{"formula": "SbAsSe4", "sg": "No. 164", "xc": "r²SCAN+rVV10", "ρ [g cm⁻³]": 5.74, "formation energy ΔEcp relative to the most competing phases [meV atom⁻¹]": 100, "cohesive energy per atom [eV per atom]": 2.86, "DOS at EF [per eV per atom]": 0.53}
{"formula": "Si17As12", "sg": "No. 216", "xc": "HSE06", "theoretical band gap Eg [eV]": 0.91}
{"formula": "TiHfC", "sg": "No. 123", "xc": "r2SCAN", "ΔEf [eV per atom]": -0.64}
{"formula": "La3As4", "sg": "C2/m", "xc": "r²SCAN+rVV10", "magnetic moment per atom [Bohr magnetons per atom]": 0.00}
{"formula": "Mn4NbHf(10-11) surface", "sg": "No. 186", "xc": "PBEsol", "E_surf [J m-2]": 3.16}
{"formula": "Mo2ZnMgN4", "sg": "No. 160", "xc": "r2SCAN", "ρ [g cm⁻³]": 6.95, "formation energy ΔEcp relative to the most competing phases [meV atom⁻¹]": 25, "cohesive energy per atom [eV per atom]": 4.93}
{"formula": "BeCN2", "sg": "No. 14", "xc": "derived from r²SCAN and from AFQMC on cohesion (with the RPA's size correction)", "AFQMC cohesive energy density [eV/Å³]": 0.764}
{"formula": "Os2Ca2O7", "sg": "No. 44", "xc": "r2SCAN", "volume [Å^3/atom]": 12.3, "measured": "Os2Ca2O7 (Imma): volume = 12.22 Å³/atom (diffraction)"}
{"formula": "RuY2O7", "sg": "No. 12", "xc": "r²SCAN+rVV10", "ρ [g cm⁻³]": 4.74, "formation energy ΔEcp relative to the most competing phases [meV atom⁻¹]": 159, "cohesive energy per atom [eV per atom]": 5.79}
{"formula": "Zr4CoPd4Sn4", "sg": "P-43m", "xc": "r²SCAN+rVV10", "largest site-resolved magnetic moment [μ_B]": 1.81, "μ0M [T]": 0.00, "absolute value of the spin polarization at EF [%]": 0.00, "energy advantage of parallel spin alignment over the best alternative arrangement [meV per magnetic atom]": -10}
{"formula": "CoCuF3", "sg": "No. 167", "xc": "r²SCAN+U", "ρ [g cm⁻³]": 5.18, "formation energy ΔEcp relative to the most competing phases [meV atom⁻¹]": 177}
{"formula": "WVNaI6", "sg": "No. 84", "xc": "r²SCAN+U+rVV10", "ρ [g cm⁻³]": 5.38, "formation energy ΔEcp relative to the most competing phases [meV atom⁻¹]": 88}
{"formula": "B28C3", "sg": "No. 1", "xc": "the RPA on the volume (on r²SCAN's orbitals)", "volume in the random-phase approximation [Å^3/atom]": 7.21}
{"formula": "Cu2Ni15Sr2", "sg": "No. 166", "xc": "r2SCAN", "ρ [g cm⁻³]": 8.01, "formation energy ΔEcp relative to the most competing phases [meV atom⁻¹]": 44, "cohesive energy per atom [eV per atom]": 4.25, "DOS at EF [per eV per atom]": 0.97}
{"formula": "Al2ZnNaN3", "sg": "No. 31", "xc": "r2SCAN", "magnetic moment per atom [Bohr magnetons per atom]": 0.00}
{"formula": "Cu2PSe4F", "sg": "No. 18", "xc": "r²SCAN+rVV10", "volume [Å^3/atom]": 21.4}